First-principles data

1T-SnSe$_2$ by HSE06+D3(BJ) → calculated band gap 1.02 eV; vs expt.: band gap = 1.23 eV (piezoreflectance and absorption)
TiMnCoGa (No. 216) by GGA-PBEsol → calculated band gap 0.00 eV
Na$_2$TiCrSe$_4$ (No. 10) by r²SCAN → mean distance from Na to its 6 nearest neighbours 2.951 Å
GaTeSiAs, sheet by r2SCAN+D3(BJ) (remark: doubtful) → electron affinity 4.10 eV
ordered Cu$_2$GeTe$_{0.5}$S$_{0.5}$Se$_2$ (No. 8), superlattice with 1/1 periodicity by GGA-PBEsol → formation energy -0.20 eV per atom
ordered Mo$_{0.5}$W$_{0.5}$Co$_4$Pt (No. 115), superlattice with 1/1 periodicity by EAM (force field) → bulk modulus 218 GPa
EuLiTeH (No. 129) by GGA-PBEsol → elastic Debye temperature 259.5 K
CsGdSeS (No. 13), superlattice with 2/2 periodicity by GGA-PBEsol → transverse speed of sound in a polycrystal 2.068 km/s, elastic Debye temperature 219.5 K
Ag$_2$ScAlO$_4$ (No. 10), superlattice with 3/3 periodicity by HISS → hole mass (harmonic mean over directions) 1.332 m_e
ordered Hg$_{0.75}$Zn$_{0.25}$S$_{0.5}$Te$_{0.5}$ (No. 156) by GGA-PBEsol → volume 28.3 Å³ per atom
Ta4CoNi (Cmmm), 2 + 2 superlattice by EAM (force field) → bulk modulus 163 GPa
Ba$_2$Sr$_2$Hg$_3$Ga (No. 6), superlattice with 2/2 periodicity by GGA-PBEsol → volume 32.9 Å³ per atom